formula & space group & system & experimental value & functional & remark & energy of formation [eV per atom] \\
\hline
strontium lead hafnium oxide (SrPbHf$_2$O$_6$) & I$\bar{4}$2m & - & - & WC & doubtful: it includes the strain energy of another functional's geometry & -3.04 \\
FeCo$_3$GeSi$_3$ & R3 & - & - & r2SCAN meta-GGA & doubtful: it includes the strain energy of another functional's geometry & -0.30 \\
intermetallic Au$_3$Bi & Pmmn & - & - & PET-MAD-S 1.6 (machine-learned potential) & doubtful: it relaxed to a cell whose proportions differ from the given one's by over 8% & 0.04 \\
HfSiO$_4$ (hafnium silicate) & P2 & - & HfSiO4 (I41/amd): formation enthalpy -2050 kJ/mol (powder, 298 K, drop solution calorimetry) & SevenNet-l3i5+D3(BJ) (machine-learned potential) & - & -3.03 \\
LaTaO$_4$ (lanthanum tantalate) & P$\bar{4}$m2 & - & - & r2SCAN meta-GGA & doubtful: it includes the strain energy of another functional's geometry & -3.19 \\
gallium lutetium oxide (GaLuO$_3$) & P6$_3$/mmc & - & - & GGA-PBEsol & - & -2.37 \\
In2TiAlSbAs3 & Cm & - & - & GGA-PBEsol & - & -0.14 \\
CoNi2Ag3 & Cm & - & - & GGA-PBEsol & - & 0.39 \\
PbTi$_2$SiO$_6$ & P4mm & - & - & r2SCAN meta-GGA & - & -2.49 \\
CdGe$_2$HfO$_5$ & P3m1 & - & - & rev-vdW-DF2 & - & -1.70 \\
MoReTe4 & - & sheet & - & DFT-LDA & doubtful: it includes the strain energy of another functional's geometry & -0.03 \\
chromium gallium thallium carbide (Cr$_4$GaTlC$_2$) & P$\bar{6}$m2 & - & - & PET-OMat-S (machine-learned potential) & - & 0.01 \\